DFT results

Hf4Co3Ir in R-3m was studied in r2SCAN meta-GGA, where its net magnetization equals 0.47 μB per atom. Hf9W4Fe in P63/mmc was studied in r2SCAN meta-GGA, where its net magnetization equals 0.00 μB per atom. K2NiMo2O8 (potassium nickel molybdenum oxide) in #64 was studied in r2SCAN+U, where its net magnetization equals 0.00 μB per atom. Within r2SCAN+U, Rb3CoF6 in P-1 is found to have a net magnetization of 0.00 μB per atom. NaCdPuCl6 (sodium cadmium plutonium chloride) in #163 was studied in r2SCAN+U, where its net magnetization equals 0.56 μB per atom. Within r2SCAN meta-GGA, the Zr-Co compound Zr5Co4 in #12 is found to have a net magnetization of 0.00 μB per atom. Within r2SCAN meta-GGA, the Pd-Pt compound Pd5Pt3 in #119 is found to have a net magnetization of 0.30 μB per atom. When Cr4PtGa17 (rhombohedral half-Heusler-type with breathing pyrochlore Cr lattice, R3m) is measured, the saturation moment per atom is 0.04545 μB (2 K, VSM magnetisation). the Cr-Pt-Ga compound Cr4PtGa17 in #216 was studied in r2SCAN meta-GGA, where its net magnetization equals 0.00 μB per atom.